Calculated properties

crystal  space group  case  observed  theory  remark  result
In2GaSb3  P3m1  Pb substituting for In (site 1 of 2), 1 in 8  -  r²SCAN  -  density of states within about 0.4 eV of the Fermi energy 0.120 states/eV per atom
galena (PbS)  Fm-3m  -  volume = 26.15 Å³/atom (diffraction)  GGA-PBEsol  -  V/N 26 Å³/atom
GeSe₂ (germanium diselenide)  #164  isolated sheet, 1 layer  -  optB88-vdW  -  density of states within about 0.2 eV of the Fermi energy 0.315 states/eV per atom
HfTiSe₂Te₂  #10  isolated sheet, 2 layers  -  r²SCAN+rVV10  -  work function 5.1 eV
GaAl₃P₂As₂  #6  Si_As (next to 4 Al), 25% Si  -  r²SCAN  -  unit-cell edge length a 6.790 Å; length of lattice vector b 3.923 Å; cell length c 6.886 Å; mean distance between the dopant and its 4 nearest neighbours 2.423 Å; ΔV_atom/V_atom 0.231 %
Li₃PS₂Se₂  #113  -  -  SevenNet-l3i5 (machine-learned potential)  -  E_form -0.8 eV/atom
Sn2Ge2TeSe7  -  sheet  -  GGA-PBEsol  doubtful  electron affinity 5.5 eV
rocksalt calcium oxide  -  (110) slab, 3.4 Å film  CaO (Fm-3m): mean surface energy = 1.31 J/m² (296 K, total surface energy, heat of solution)  rigid-ion Morse (force field)  -  surface energy γ 1.4 J m⁻²